Calculated properties

Ba1 Nb1 O6 Pb1 Zr1 [Pmmm] was studied in DFT-PBEsol, where its computed bandgap energy equals 0.00 eV.
Within DFT-PBE, tetragonal HfO2 (under 4 GPa) is found to have a computed bandgap energy of 4.69 eV. As measured, HfO2 (phase not stated) has a band gap of 5.6 eV (approximate, gate dielectric).
Within BLYP, C16 Zr2Ni [I4/mcm] (+1.6% isotropic strain within the (001) plane) is found to have a computed bandgap energy of 0.00 eV. As measured, unstrained Zr2Ni (I4/mcm) has a band gap of 0 eV (a metal, no gap).
Within DFT-PBEsol, ordered AlP0.5As0.5 [P-4m2] is found to have a computed bandgap energy of 1.11 eV.
Mn4SeTe3 [P4mm] (-0.5% biaxial strain in the (001) plane) was studied in rev-vdW-DF2, where its computed bandgap energy equals 0.27 eV.
Within DFT-PBEsol, MoP [P-6m2] (-2.4% uniaxial strain along [0001], other dimensions held) is found to have a computed bandgap energy of 0.00 eV. Experiment gives unstrained MoP (P-6m2) a band gap of 0 eV (a metal, no gap).
Pb2HfTiO6 (lead hafnium titanium oxide) [I4/m] (+1.6% isotropic strain within the (001) plane) was studied in hybrid DFT (HSE06), where its computed bandgap energy equals 3.47 eV.
2H-ZnS was studied in DFT-PBE, where its computed bandgap energy equals 2.07 eV. Experiment gives it a band gap of 3.91 eV (2H, 2 K, gap at Gamma).
Within r2SCAN+rVV10, Ga3 In1 S1 Se3 [P3m1] (+1.6% isotropic strain within the (0001) plane) is found to have a computed bandgap energy of 0.79 eV.
Within HSE06+D3(BJ)-ATM, HfZr3Se8 [P-3m1] (-0.8% biaxial strain in the (0001) plane) (remark: doubtful: the step to a band edge, which was taken from another method's bands, may not hold here) is found to have a computed bandgap energy of 0.62 eV.
Within r2SCAN+D3(BJ)-ATM, NbMoS4 (niobium molybdenum sulfide) [P-6m2] (+3% isotropic strain within the (0001) plane) is found to have a computed bandgap energy of 0.00 eV.
Within vdW-DF-C09, NbW3S8 (niobium tungsten sulfide) [Pmm2] (+1% isotropic strain within the (010) plane) is found to have a computed bandgap energy of 0.00 eV.